DFT results

At the DFT (PBEsol) level, NiPtCoFe (Pmmm, orthorhombic) shows a lowest optical-branch frequency at the BZ center (negative for an imaginary mode) of 132.6 cm^-1.

According to SCAN, WMoO6 (Pmma) (Pmma order with 33% unlike pairs) (remark: doubtful: it includes the strain energy of another functional's geometry) has a formation energy of -2.17 eV per atom.

At the DFT (r2SCAN) level, VHfO₄ (Cmmm, orthorhombic) (+1.5% uniaxial deformation along [001]) shows a calculated E_gap of 0.24 eV.

At the DFT (PBEsol) level, ordered Hg₀.₅Zn₀.₅Se (P3m1, trigonal) (remark: without LO-TO splitting) shows a highest phonon wavenumber at q = 0 (without LO–TO splitting) of 208 cm^-1.

At the PBE+D3(BJ) level, rocksalt CdS (Fm3̄m, cubic) shows an atomic volume of 19.8 Å³ per atom. Measurements on CdS (F-43m) find a volume of 24.81 Å³/atom (diffraction).

According to DFT (PBEsol), δ-Ni2Al3 (P-3m1) has a density of states N(E) averaged over approximately E_F ± 0.2 eV of 0.271 states/eV per atom, a polarization-averaged intraband plasma energy of 5.399 eV, an intraband plasma energy for polarisation parallel to the basal plane of 5.779 eV, a Drude plasma frequency for light polarized along c of 4.546 eV, an orientationally averaged ρλ figure of merit of 13.31 10⁻¹⁶ Ω m² and an ab-plane ρ × λ of 11.70 10⁻¹⁶ Ω m².

At the r2SCAN0 level, CdCaPF (P4/nmm, tetragonal) shows a calculated E_g^dir of 2.882 eV.

At the PET-OMAD-S (machine-learned potential) level, Mo₂WTa₂C₅ (P3m1, trigonal) (+3% biaxial strain parallel to (0001)) shows an atomic volume of 11.1 Å³ per atom.